First-principles data

HfSiC2 [Cm], on the lattice of TiSiC2 by AM05 (remark: doubtful: a control may not isolate what it is meant to, or may not be quite as described) → calculated electronic band gap 0.54 eV
Ni4ZnAs3 [P-6m2] by r²SCAN → calculated electronic band gap 0.00 eV
tetragonal In₄BiNi [P4/mmm] by WC → calculated electronic band gap 0.00 eV
tetragonal HgLi₂Br₄ [I4̄2m], at 1.5 GPa by PBEsol → calculated electronic band gap 2.22 eV
zinc blende BP, uniaxial strain ∥ [110]: -1% by GFN1-xTB (tight binding) → calculated electronic band gap 1.99 eV; vs measured: unstrained BP (F-43m): band gap 2.0 eV (300 K)
triclinic Si₃GeTe₄I₄ [P1], -1.5% isotropic strain within the (010) plane by sX-LDA → calculated electronic band gap 0.95 eV
monoclinic CdAg₂SiSe₃Te [Cm] by HSE06 → calculated electronic band gap 1.18 eV
FePd5 [P-62m] by PBEsol+DMFT → calculated electronic band gap 0.00 eV
Sc3GaO [Pmmm] by HISS → calculated electronic band gap 0.00 eV
KCdAs [P4/nmm] by PBEsol+D3 → calculated electronic band gap 0.18 eV
cubic PtBe₅ [F4̄3m], -1.2% isotropic strain within the (001) plane by MS0 (remark: doubtful: the gap is so narrow that the bands may be crossed or inverted) → calculated electronic band gap 0.06 eV
orthorhombic ordered Sr₀.₅Ca₀.₅Al [Amm2] by HSE06 → calculated electronic band gap 0.00 eV
Rb2AuBi [Cmcm] by HSE06 → calculated electronic band gap 1.28 eV
rhombohedral Cu₂PdSr [R3̄m], constrained to the SrAgCu₂ lattice by LDA+SOC → calculated electronic band gap 0.00 eV
orthorhombic ordered Sn₀.₁₂₅Ge₀.₆₂₅Si₀.₂₅ [Amm2] by HISS → calculated electronic band gap 0.58 eV
tetragonal PbZnP₂ [I4̄2d] by r²SCAN (remark: doubtful: the gap is so narrow that the bands may be crossed or inverted) → calculated electronic band gap 0.10 eV
rhombohedral GaCdSbTe [R3m], +2.25% biaxial strain in (0001), no Poisson relaxation by B3PW91 → calculated electronic band gap 0.54 eV
zinc blende AlP [F4̄3m] by DSH → calculated electronic band gap 2.50 eV; vs measured: band gap 2.43 eV (zincblende, 300 K, indirect)
Sc2GaN3 [I4/mmm], -1% biaxial strain in the (001) plane by LDA → calculated electronic band gap 0.30 eV
tetragonal RhPtHf₄ [P4/mmm] by HISS → calculated electronic band gap 0.00 eV
MgGa2Te4 [P-42m] by M06-SX → calculated electronic band gap 1.61 eV
orthorhombic Al₃NPAs [Imm2], -3% isotropic strain within the (001) plane by vdW-DF3-opt2 → calculated electronic band gap 0.00 eV
orthorhombic Be₃MgC₈ [Immm] by HSE06 → calculated electronic band gap 2.86 eV
ZrNbMoRu [F-43m] by HSE06 → calculated electronic band gap 0.00 eV